First-principles data

* ordered Sn₀.₅Ge₁.₅SiN₄ (Pm): DFT-PBEsol volume per atom 12 Å³ per atom
* Cu₇TlO₄ (C2/m): DFT-PBEsol lowest zone-centre optic mode frequency (negative when imaginary) 31.86 cm-1
* Fe2HfSi2 (Pbcm), -1.5% biaxial strain in the (100) plane: DFT-PBE a-axis length 7.499 Å, unit cell dimension b 6.926 Å, unit cell dimension c 4.941 Å, ρ_calc 8.964 g cm⁻³, mean nearest-neighbour distance 2.381 Å, smallest first-neighbour distance of hafnium 2.703 Å; vs experiment: Fe2HfSi2 (orthorhombic Fe2HfSi2 type, Pbcm): a = 7.445, b = 7.054, c = 5.057 Å (powder X-ray diffraction, on the paper's own axes)
* Zr₅C₂N₃ (R3̄m): PET-OMAD-S (machine-learned potential) C44 172.1 GPa, Poisson's ratio from the Hill-averaged bulk and shear moduli 0.237, longitudinal sound speed in the polycrystalline material 7.726 km/s, transverse acoustic velocity v_T in polycrystalline form 4.535 km/s, Debye temperature from elastic wave velocities 650.9 K
* ordered Sn₀.₅Si₀.₅SSe, 2D sheet, +1.5% biaxial strain in its plane: DFT-PBEsol (remark: doubtful) E_vac − E_CBM 6.0 eV
* Zr₂HfN₃ (Immm): optB88-vdW calculated band gap 0.0 eV
* SiGe7 (P-43m): DFT-HSE06 calculated band gap 0.7 eV
* ferroelectric orthorhombic ZrO₂: HSE06@PBE calculated band gap 5.9 eV; vs experiment: ZrO2 (phase not stated): band gap = 5.8 eV
* hexagonal LaCl₃, at 8 GPa: DFT-PBEsol volume per atom 22 Å³ per atom
* ordered Ge₀.₅Sn₁.₅SiN₄ (C2): SevenNet-l3i5 (machine-learned potential) lowest zone-centre optic mode frequency (negative when imaginary) 91.22 cm-1
* LaTeCl (P4/nmm), -2.4% uniaxial strain along [110]: PET-OMat-S (machine-learned potential) volume per atom 28 Å³ per atom
* Ni3SeO6 (R3): DFT-HSE06 (remark: not the ground state) maximum local spin moment 1.697 μB